First-principles data

r2SCAN meta-GGA run on Sc3FeAl3Si2 in P-62m finished: K0 = 108 GPa
r2SCAN+rVV10 run on VSbO4 in P21/m finished: K0 = 28 GPa
r2SCAN meta-GGA run on TlAl(CO3)2 in R-3 finished: K0 = 72 GPa
r2SCAN meta-GGA run on SrCa2Mn2O7 in I4/mmm finished: K0 = 169 GPa
r2SCAN+rVV10 run on half-Heusler LiInSn in F-43m finished: K0 = 42 GPa
r2SCAN+rVV10 run on poitevinite (CuSO4·H2O) finished: K0 = 54 GPa
r2SCAN meta-GGA run on Hf2Rh2In in P4/mbm finished: K0 = 160 GPa
r2SCAN meta-GGA run on Mg2Ni3Be in P63/mmc finished: K0 = 126 GPa
r2SCAN meta-GGA run on LaPtSi in I41md finished: K0 = 115 GPa
r2SCAN meta-GGA run on perovskite SrHfS3 in Pnma finished: K0 = 79 GPa
DFT (PBE) run on Ni4Pt5Al9 in P-3m1 finished: K0 = 170 GPa
r2SCAN meta-GGA run on BaTl in Pm-3m finished: K0 = 25 GPa
r2SCAN+rVV10 run on orthorhombic PrBO3 finished: K0 = 125 GPa
r2SCAN+U run on rhombohedral BiFeO3 in R3c finished: K0 = 112 GPa; vs experiment: bulk modulus = 100 GPa (powder, synchrotron XRD in a diamond anvil cell at room temperature)
r2SCAN meta-GGA run on EuPdSb in Pnma finished: K0 = 76 GPa
DFT (PBE) run on orthorhombic FeS2, no spin finished: K0 = 150 GPa; vs experiment: FeS2 (marcasite, Pnnm): bulk modulus = 146.5 GPa (298 K, DAC XRD compression)
r2SCAN meta-GGA run on PrFe2Si2 in I4/mmm finished: K0 = 117 GPa
r2SCAN meta-GGA run on YCoGa3Ge in I4mm finished: K0 = 97 GPa
r2SCAN+rVV10 run on CsPb2ScO6 in P-31m finished: K0 = 47 GPa
r2SCAN meta-GGA run on Eu2Lu4Zn3Al3 in I4/mmm finished: K0 = 57 GPa
r2SCAN+rVV10 run on β-CuBr in P63mc finished: K0 = 53 GPa; vs experiment: CuBr (zincblende, F-43m): bulk modulus = 39 GPa
r2SCAN meta-GGA run on MgZrN2 in R-3m finished: K0 = 190 GPa
r2SCAN+rVV10 run on B2O3 in C2/c finished: K0 = 60 GPa; vs experiment: B2O3 (Cmc21): bulk modulus = 169.9 GPa (XRD equation of state)
r2SCAN+rVV10 run on CsAuO in Pnma finished: K0 = 21 GPa